Calculated properties

Sr2MgWO6 (I4/m) / HSE06 / theoretical band-gap energy: 4.48 eV; vs measured: optical gap = 3.6 eV (at room temperature, from the onset of optical absorption)
orthorhombic Y₂FeS₅ (#58) / r2SCAN+rVV10 / theoretical band-gap energy: 0.62 eV
orthorhombic OsNbO₄ (#29) / r²SCAN / theoretical band-gap energy: 0.19 eV
Co4MnO5 (Imm2) / r2SCAN+U / theoretical band-gap energy: 1.28 eV
orthorhombic Ba₃Nb₂Mo₂O₁₂ (#40) / PBEsol / theoretical band-gap energy: 0.00 eV
tetragonal Bi₃O₂SeSCl (#107) / r2SCAN+rVV10 / theoretical band-gap energy: 1.10 eV
FeCuC (P21/m) / r²SCAN / theoretical band-gap energy: 0.00 eV
rhombohedral Li₁₀ZnSn₄Te₅Se₉ (#146) / HSEsol / theoretical band-gap energy: 1.02 eV
orthorhombic Ag₂SiO₃ (#36) / DD-r2SCANH with spin-orbit coupling / theoretical band-gap energy: 2.54 eV
monoclinic AlOsO₄ (#14) / HSE06 / theoretical band-gap energy: 1.74 eV
monoclinic CaAlO(AsO₄) (#15) / HSE06 / theoretical band-gap energy: 4.98 eV
monoclinic SrInO₂(NO₂) (#14) / r²SCAN / theoretical band-gap energy: 2.37 eV